Computed values

Within LDA, orthorhombic Se3TeZn4 (space group Pmm2, No. 25) is found to have a mean atomic volume of 23 Å3/atom.

Within GW (G0W0@PBE), B1 SeSr (at 4 GPa) is found to have a computed minimum vertical band gap of 4.003 eV. Experimentally, SeSr (Fm-3m) at ambient pressure has a smallest direct gap of 4.47 eV (single crystal, optical spectra).

LaFe4P12 (space group Im-3) (-0.8% uniaxial strain along [111]) was studied in PBE, where its mean atomic volume equals 14 Å3/atom. In experiments on unstrained LaFe4P12 (Im-3), the volume is 14.13 Å³/atom (diffraction).

Within PBE, KAuBrI (space group R3m) (at 1.5 GPa) (remark: doubtful: the gap is so narrow that the bands may be inverted) is found to have a direction-averaged hole mass mh (harmonic mean) of 0.282 m₀.

Within PBE+D3(BJ), trigonal GaIn3Se4 (space group P3m1, No. 156) (+1% biaxial strain in the (11-20) plane, other dimensions held) is found to have a nearest-neighbor distance averaged over all atoms of 2.622 angstrom, a shortest bond length from Se to its first coordination sphere of 2.544 angstrom and a first-shell Se bond distance (max.) of 2.654 angstrom.

tetragonal FePdSi2Ti (space group I-4m2, No. 119) was studied in PBE, where its density of states within about 0.2 eV of the Fermi energy equals 0.670 states/eV per atom.

Within HSE06@PBE, quartz-type BO4P (space group P3_121, No. 152) (+3% biaxial strain in the (0001) plane) is found to have a computed bandgap energy of 9.0 eV.

Within PBE, Ag (space group Fm-3m) is found to have a density of states within about 0.2 eV of the Fermi energy of 0.274 states/eV per atom, an average Fermi velocity of 13.95 10⁵ m/s, a polycrystalline shear modulus in the Voigt-Reuss-Hill approximation of 27.54 GPa, an E_Hill of 75.04 GPa, an elastic stiffness c11 of 110.7 GPa and an elastic stiffness c12 of 80.99 GPa. Experimentally, it has a shear modulus of 30.3 GPa (293 K, isotropic aggregate), a Young's modulus of 76 GPa (fcc, annealed), a C11 of 123 GPa and a C12 of 93.4 GPa (single crystal, 293 K).

Within rigid-ion Morse (force field), tetragonal GeMg4O8Si (space group I-4, No. 82) (remark: without LO-TO splitting) is found to have a highest-frequency Γ mode without LO–TO splitting of 888 cm⁻¹.

Li8SeS3 (space group Pm-3m) was studied in AM05, where its mean atomic volume equals 16 Å3/atom.

rhombohedral BiF6Zn (space group R-3, No. 148) (-1.2% uniaxial strain along [0001]) was studied in PBEsol, where its mean ε_trans equals 0.488 %.

Within r2SCAN, monoclinic C5Nb2Ta3 (space group C2/m, No. 12) is found to have a mean atomic volume of 11 Å3/atom.

tetragonal Fe2Ni9Pt (space group P4/mmm, No. 123) (+2% uniaxial strain along [100]) was studied in LDA, where its net magnetization equals 0.9 Bohr magnetons per atom.

hexagonal MnSiTa (space group P-62m, No. 189) was studied in r2SCAN+rVV10 (remark: doubtful: it includes the strain energy of another functional's geometry), where its E_form equals -0.5 eV atom⁻¹.

Within MACE-MPA-0 (machine-learned potential), tetragonal AgI2Tl (space group P4/mmm, No. 123) (remark: without LO-TO splitting) is found to have a highest-frequency Γ mode without LO–TO splitting of 102 cm⁻¹.

cubic FeNi4O8Y (space group F-43m, No. 216) was studied in PBE, where its density of states within about 0.4 eV of the Fermi energy equals 0.415 states/eV per atom, its spin polarization around the Fermi energy equals 83.23 % and its maximum local spin moment equals 3.481 μB.